Calculated properties

Within GFN1-xTB (tight binding), BN [Fmm2] (+1.5% biaxial strain in the (010) plane) (remark: without LO-TO splitting) is found to have a highest-frequency Γ mode without LO–TO splitting of 1168 cm⁻¹. As measured, unstrained BN (hexagonal, AA' stacking, P63/mmc) has a highest zone-centre phonon of 1366 cm⁻¹ (Raman spectroscopy).